Computed values

With r2SCAN+rVV10, we obtain for tetragonal Fe-Co compound FeCo3 (I4/mmm, #139) an E_f of 0.0 eV atom⁻¹.

Calculations on TiCu6Al (Pmm2) with PBEsol yield a calculated E_gap of 0.0 eV.

Calculations on hexagonal SnHBr3 (P63, #173) with HSE06+D3(BJ) yield a calculated E_gap of 4.4 eV.

Calculations on rhombohedral Zn4STe3 (R3m, #160) with r2SCAN yield an E_f of -0.6 eV atom⁻¹.

Calculations on triclinic C10H6Cl2N2S2 (P-1, #2) (at a pressure of 4 GPa) with DD-r2SCANH yield a calculated E_gap of 3.7 eV.

Calculations on trigonal SiC (P3m1, #156) (+1% axial strain in the [1-100] direction) with B1WC yield a calculated E_gap of 2.6 eV. In the lab, unstrained SiC (6H, P63mc) shows a band gap of 3.02 eV.

With PBEsol, we obtain for InVF6 (Fm-3m) an E_f of -2.6 eV atom⁻¹.

With BEEF-vdW, we obtain for cubic lead indium oxide (PbIn2O4) (Fd-3m, #227) an atomic volume of 16 Å³/atom.

Calculations on tetragonal Cs2PbF2I4 (I4/mmm, #139) with r2SCAN yield a calculated minimum direct band gap of 0.549 eV.

Calculations on β-V2O5 (P21/m, #11) with r2SCAN+D3(BJ) yield an a of 6.257 angstrom, a cell parameter along the b axis of 3.549 angstrom, a c of 7.042 angstrom, a crystal density of 3.863 g/cm3, a mean nearest-neighbour (NN) spacing of 1.698 angstrom and a conventional unit cell angle β of 90.33 °. Experimentally, V2O5 (P21/m) has a = 7.114 Å (beta, monoclinic high-pressure polymorph, powder, crystal structure data from earlier work, on the paper's own axes). Experimentally, V2O5 (rhombic, Pmmn) has a density of 3.357 g/cm³ (291 K).

With r2SCAN+rVV10, we obtain for C6H2Cl2N2O (P212121) (remark: doubtful: it includes the strain energy of another functional's geometry) an E_f of 0.0 eV atom⁻¹.

With r2SCAN, we obtain for Cu3AsSe4 (P-43m) (-3% uniaxial strain along [001], other dimensions held) an average DOS within approximately ±0.2 eV of the Fermi level of 0.336 states/eV per atom, a ΔE vs. the undeformed cell of 5.859 meV atom⁻¹ and a uniaxial stress σ (positive in tension) of -2.776 GPa.